Relaxed structures from a DFT study of Li on Zr's site in ZrO2 (Pca21)

They can include metastable forms and reference structures, such as a clean host or a free molecule. Learned potentials proposed many of the starting structures, and made any amorphous part.

A periodic cell (LiO64Zr31, charge +1), relaxed in HSE06 with forces of up to 0.11 eV/Å left:
96
Lattice="10.5722 0 0 5.2861 -10.1442 0 5.2861 0 -10.1948" pbc="T T T"
Li 10.645 -9.325 -10.171
Zr 10.715 -3.823 -10.176
Zr 13.371 -1.146 -10.189
Zr 18.542 -6.205 -10.076
Zr 15.99 -3.852 -10.123
O 19.845 -10.016 -8.886
O 14.616 -9.903 -8.898
O 11.967 -5.143 -8.922
O 14.643 -5.103 -8.882
O 9.329 -4.807 -8.88
O 6.684 -0.243 -8.85
O 11.953 -0.14 -8.936
O 17.322 -5.203 -8.824
O 16.533 -7.838 -8.484
O 13.153 -7.356 -8.47
O 8.805 -7.301 -8.477
O 11.291 -2.833 -8.392
O 13.955 -2.305 -8.43
O 8.638 -2.139 -8.352
O 11.738 -7.666 -8.319
O 5.981 -2.896 -8.321
Zr 18.376 -8.979 -7.708
Zr 5.072 -1.155 -7.684
Zr 10.422 -1.188 -7.651
Zr 10.35 -6.122 -7.596
Zr 13.053 -3.886 -7.593
Zr 7.783 -3.78 -7.582
Zr 13.033 -9.216 -7.543
Zr 15.821 -6.194 -7.513
O 9.12 -9.954 -6.356
O 11.801 -0.165 -6.406
O 14.442 -10.055 -6.333
O 11.777 -5.257 -6.316
O 6.486 -5.195 -6.297
O 9.121 -4.917 -6.337
O 14.421 -4.918 -6.331
O 6.449 -0.192 -6.331
O 17.756 -7.858 -6.01
O 15.064 -7.352 -5.975
O 9.863 -7.298 -5.892
O 4.545 -2.205 -5.851
O 7.215 -2.854 -5.78
O 12.497 -2.872 -5.835
O 9.87 -2.252 -5.846
O 12.52 -8.013 -5.718
Zr 16.043 -8.977 -5.151
Zr 8.1 -6.313 -5.054
Zr 13.395 -1.204 -5.099
Zr 10.735 -8.937 -5.045
Zr 13.38 -6.299 -5.041
Zr 10.756 -3.868 -5.013
Zr 5.416 -3.831 -5.048
Zr 8.122 -1.217 -5.017
O 12.011 -0.174 -3.872
O 9.359 -9.998 -3.802
O 14.7 -9.966 -3.831
O 6.757 -5.23 -3.789
O 9.397 -4.932 -3.79
O 14.683 -4.903 -3.785
O 6.736 -0.184 -3.794
O 12.05 -5.27 -3.744
O 6.122 -7.882 -3.535
O 8.699 -7.332 -3.333
O 14.043 -7.311 -3.261
O 6.015 -2.835 -3.286
O 3.37 -2.244 -3.291
O 8.704 -2.226 -3.304
O 11.296 -7.931 -3.241
O 11.327 -2.883 -3.237
Zr 7.73 -9.034 -2.598
Zr 5.248 -6.28 -2.619
Zr 13.087 -8.979 -2.549
Zr 10.393 -6.27 -2.51
Zr 13.066 -3.903 -2.477
Zr 7.767 -3.832 -2.544
Zr 5.117 -1.172 -2.519
Zr 10.434 -1.148 -2.484
O 14.322 -10.093 -1.353
O 9.116 -9.924 -1.254
O 6.478 -5.143 -1.274
O 1.318 -0.247 -1.331
O 6.438 -0.124 -1.264
O 11.704 -5.259 -1.18
O 3.848 -5.15 -1.221
O 9.111 -4.825 -1.248
O 6.939 -7.698 -1.015
O 5.495 -7.597 -0.916
O 7.175 -2.809 -0.766
O 4.502 -2.213 -0.762
O 12.57 -7.902 -0.737
O 9.657 -7.292 -0.713
O 1.942 -2.937 -0.658
O 9.879 -2.2 -0.706
Zr 7.992 -6.096 -0.076
Zr 10.707 -8.932 -0.021
Zr 2.734 -1.139 -0.015

A periodic cell (LiO64Zr31, charge +3), relaxed in HSE06 with forces of up to 0.32 eV/Å left:
96
Lattice="10.5722 0 0 5.2861 -10.1442 0 5.2861 0 -10.1948" pbc="T T T"
Zr 16.041 -3.815 -10.187
Zr 13.359 -1.181 -10.182
Zr 18.528 -6.206 -10.077
Zr 13.509 -6.034 -10.112
O 11.49 -7.519 -10.04
O 14.68 -9.927 -8.955
O 19.869 -10.053 -8.88
O 11.28 -8.11 -8.86
O 17.263 -5.205 -8.87
O 14.644 -4.883 -8.895
O 9.296 -4.79 -8.891
O 11.982 -0.144 -8.941
O 11.96 -5.257 -8.841
O 6.813 -0.337 -8.84
O 16.638 -7.852 -8.472
O 8.757 -7.264 -8.445
O 13.901 -7.289 -8.441
O 11.241 -2.86 -8.418
O 13.885 -2.254 -8.369
O 8.557 -2.064 -8.368
O 5.962 -2.877 -8.343
Zr 18.385 -8.974 -7.692
Zr 10.438 -1.165 -7.665
Zr 13.194 -8.992 -7.595
Zr 15.696 -6.269 -7.586
Zr 13.001 -3.86 -7.567
Zr 7.717 -3.798 -7.615
Zr 5.038 -1.191 -7.637
Zr 10.299 -6.073 -7.538
O 9.139 -9.957 -6.357
O 14.462 -9.96 -6.369
O 6.454 -5.221 -6.352
O 9.083 -4.9 -6.355
O 11.795 -0.156 -6.396
O 6.505 -0.121 -6.419
O 11.705 -5.189 -6.277
O 14.362 -4.931 -6.346
O 12.444 -7.858 -6.003
O 7.201 -7.92 -5.884
O 9.828 -7.289 -5.907
O 15.113 -7.307 -5.852
O 9.853 -2.208 -5.882
O 7.198 -2.844 -5.813
O 12.466 -2.846 -5.819
O 4.541 -2.211 -5.836
Zr 16.06 -8.952 -5.096
Zr 10.754 -8.948 -5.132
Zr 8.078 -6.3 -5.073
Zr 13.35 -6.261 -5.055
Zr 5.441 -3.864 -5.097
Zr 8.133 -1.199 -5.08
Zr 13.391 -1.205 -5.115
Zr 10.722 -3.809 -4.985
O 9.384 -9.989 -3.85
O 12.024 -0.197 -3.852
O 14.693 -9.971 -3.841
O 6.729 -5.248 -3.815
O 12.047 -5.231 -3.759
O 9.38 -4.943 -3.801
O 14.672 -4.88 -3.811
O 6.739 -0.177 -3.849
O 11.345 -7.896 -3.373
O 6.113 -7.939 -3.273
O 8.679 -7.323 -3.311
O 14.036 -7.303 -3.276
O 6.045 -2.882 -3.285
O 3.382 -2.209 -3.278
O 8.728 -2.24 -3.331
O 11.333 -2.86 -3.215
Zr 7.855 -9.088 -2.682
Zr 5.212 -6.22 -2.659
Zr 13.076 -8.983 -2.571
Zr 7.801 -3.864 -2.556
Zr 5.167 -1.207 -2.57
Zr 10.423 -6.267 -2.547
Zr 13.089 -3.897 -2.505
Zr 10.441 -1.121 -2.48
O 14.325 -10.073 -1.353
O 9.192 -9.948 -1.314
O 6.585 -5.352 -1.25
O 9.213 -4.806 -1.255
O 6.469 -0.162 -1.281
O 1.349 -0.074 -1.252
O 11.765 -5.254 -1.221
O 3.912 -5.149 -1.23
O 12.545 -7.895 -0.782
O 9.649 -7.317 -0.784
O 4.566 -2.267 -0.788
O 1.972 -2.899 -0.708
O 7.223 -2.915 -0.745
O 9.908 -2.135 -0.691
O 5.143 -7.587 -0.625
Li 5.106 -9.536 -0.109
Zr 2.856 -1.169 -0.096
Zr 10.762 -8.939 -0.022
Zr 5.47 -3.902 -0.002

A periodic cell (LiO64Zr31, charge +2, net moment 1 μB), relaxed in DD-RSH-CAM with forces of up to 0.16 eV/Å left:
96
Lattice="10.5722 0 0 5.2861 -10.1442 0 5.2861 0 -10.1948" pbc="T T T"
Li 10.633 -9.561 -10.154
Zr 10.731 -3.824 -10.151
Zr 13.362 -1.15 -10.175
Zr 18.504 -6.202 -10.062
Zr 16 -3.821 -10.118
O 19.841 -10.042 -8.872
O 14.627 -9.902 -8.886
O 12 -5.117 -8.908
O 14.674 -5.112 -8.888
O 9.346 -4.825 -8.888
O 6.693 -0.251 -8.85
O 11.964 -0.112 -8.929
O 17.329 -5.173 -8.813
O 16.551 -7.805 -8.494
O 13.103 -7.392 -8.534
O 8.799 -7.306 -8.496
O 13.967 -2.333 -8.461
O 11.304 -2.797 -8.425
O 8.66 -2.152 -8.386
O 11.705 -7.658 -8.339
O 5.991 -2.878 -8.333
Zr 18.376 -8.973 -7.686
Zr 5.069 -1.163 -7.675
Zr 10.345 -6.123 -7.58
Zr 13.049 -3.863 -7.572
Zr 7.791 -3.761 -7.583
Zr 10.416 -1.176 -7.634
Zr 13.017 -9.208 -7.54
Zr 15.836 -6.188 -7.49
O 11.764 -0.124 -6.4
O 14.411 -10.052 -6.325
O 9.092 -9.961 -6.342
O 6.484 -5.169 -6.294
O 11.747 -5.232 -6.307
O 9.103 -4.919 -6.34
O 14.4 -4.93 -6.344
O 6.422 -0.165 -6.334
O 17.728 -7.836 -5.978
O 15.059 -7.349 -5.966
O 9.835 -7.302 -5.905
O 12.467 -2.841 -5.856
O 9.848 -2.263 -5.868
O 4.519 -2.214 -5.881
O 12.501 -7.986 -5.758
O 7.195 -2.82 -5.81
Zr 16.024 -8.956 -5.111
Zr 10.733 -8.925 -5.051
Zr 13.352 -6.296 -5.055
Zr 5.425 -3.799 -5.074
Zr 13.383 -1.206 -5.097
Zr 8.106 -6.303 -5.049
Zr 10.743 -3.854 -5.004
Zr 8.119 -1.214 -5.011
O 12.029 -0.152 -3.885
O 9.37 -10.001 -3.796
O 14.704 -9.981 -3.821
O 6.746 -5.217 -3.795
O 9.404 -4.952 -3.79
O 14.692 -4.892 -3.813
O 6.745 -0.165 -3.796
O 12.065 -5.245 -3.744
O 6.09 -7.886 -3.414
O 11.301 -7.909 -3.271
O 8.682 -7.342 -3.321
O 14.046 -7.309 -3.282
O 6.027 -2.825 -3.312
O 3.376 -2.248 -3.311
O 8.717 -2.25 -3.325
O 11.337 -2.861 -3.249
Zr 5.202 -6.194 -2.675
Zr 7.79 -9.082 -2.624
Zr 13.072 -8.972 -2.542
Zr 10.406 -6.27 -2.504
Zr 13.051 -3.881 -2.475
Zr 7.765 -3.822 -2.546
Zr 5.125 -1.186 -2.512
Zr 10.431 -1.148 -2.476
O 14.313 -10.082 -1.343
O 6.481 -5.215 -1.26
O 9.123 -4.795 -1.255
O 1.33 -0.261 -1.348
O 6.432 -0.121 -1.259
O 9.128 -9.944 -1.25
O 3.848 -5.212 -1.239
O 11.693 -5.24 -1.175
O 6.997 -7.794 -0.871
O 12.549 -7.882 -0.763
O 5.698 -7.786 -0.835
O 7.167 -2.819 -0.795
O 4.493 -2.253 -0.796
O 9.657 -7.284 -0.719
O 1.94 -2.926 -0.673
O 9.875 -2.181 -0.715
Zr 10.712 -8.928 -0.002
Zr 8.06 -6.027 -0.044
Zr 2.747 -1.141 -0.007

A periodic cell (LiO64Zr31, charge +1), relaxed in DD-RSH-CAM:
96
Lattice="10.5722 0 0 5.2861 -10.1442 0 5.2861 0 -10.1948" pbc="T T T"
Li 10.65 -9.322 -10.158
Zr 13.371 -1.151 -10.171
Zr 18.525 -6.204 -10.063
Zr 10.717 -3.817 -10.15
Zr 15.985 -3.849 -10.111
O 19.856 -10.036 -8.875
O 14.628 -9.907 -8.881
O 11.991 -5.123 -8.91
O 14.665 -5.128 -8.882
O 9.347 -4.825 -8.875
O 11.967 -0.122 -8.93
O 17.334 -5.183 -8.809
O 6.701 -0.243 -8.833
O 16.542 -7.812 -8.506
O 13.131 -7.375 -8.492
O 8.802 -7.309 -8.492
O 13.972 -2.333 -8.452
O 11.309 -2.804 -8.413
O 8.657 -2.162 -8.383
O 11.726 -7.663 -8.332
O 5.993 -2.881 -8.339
Zr 18.382 -8.977 -7.697
Zr 5.076 -1.16 -7.673
Zr 10.346 -6.13 -7.578
Zr 13.055 -3.88 -7.575
Zr 7.787 -3.771 -7.572
Zr 10.413 -1.188 -7.637
Zr 13.023 -9.206 -7.526
Zr 15.831 -6.193 -7.499
O 11.771 -0.143 -6.402
O 14.411 -10.076 -6.323
O 9.09 -9.973 -6.346
O 6.466 -5.173 -6.281
O 11.747 -5.233 -6.308
O 9.091 -4.94 -6.336
O 14.399 -4.937 -6.328
O 6.419 -0.164 -6.325
O 17.74 -7.835 -6.034
O 15.052 -7.373 -5.997
O 9.846 -7.316 -5.909
O 12.481 -2.85 -5.852
O 9.854 -2.278 -5.871
O 4.531 -2.224 -5.872
O 7.2 -2.828 -5.806
O 12.508 -7.993 -5.735
Zr 16.034 -8.973 -5.137
Zr 13.396 -1.212 -5.083
Zr 10.732 -8.925 -5.034
Zr 8.093 -6.322 -5.041
Zr 13.379 -6.305 -5.032
Zr 10.752 -3.86 -4.997
Zr 5.416 -3.818 -5.039
Zr 8.119 -1.227 -5
O 12.037 -0.152 -3.869
O 9.384 -10.015 -3.792
O 14.724 -9.987 -3.823
O 6.78 -5.217 -3.772
O 9.42 -4.953 -3.786
O 14.711 -4.921 -3.787
O 6.761 -0.165 -3.79
O 12.077 -5.253 -3.739
O 6.147 -7.858 -3.559
O 8.721 -7.359 -3.355
O 11.315 -7.91 -3.259
O 14.067 -7.331 -3.284
O 11.342 -2.862 -3.254
O 6.036 -2.813 -3.308
O 3.387 -2.268 -3.311
O 8.725 -2.252 -3.325
Zr 7.744 -9.037 -2.587
Zr 5.263 -6.279 -2.613
Zr 13.086 -8.972 -2.537
Zr 10.399 -6.275 -2.5
Zr 13.07 -3.902 -2.466
Zr 7.767 -3.821 -2.526
Zr 5.123 -1.18 -2.506
Zr 10.438 -1.154 -2.466
O 14.299 -10.112 -1.351
O 6.462 -5.128 -1.257
O 1.306 -0.238 -1.324
O 6.418 -0.107 -1.26
O 9.106 -9.944 -1.245
O 3.823 -5.174 -1.223
O 11.683 -5.245 -1.171
O 9.09 -4.839 -1.244
O 6.953 -7.676 -1.05
O 5.52 -7.611 -0.94
O 12.564 -7.884 -0.757
O 7.159 -2.785 -0.786
O 4.485 -2.239 -0.785
O 9.65 -7.305 -0.733
O 1.929 -2.921 -0.676
O 9.865 -2.22 -0.725
Zr 7.984 -6.095 -0.063
Zr 10.7 -8.93 -0.006
Zr 2.727 -1.14 -0.004
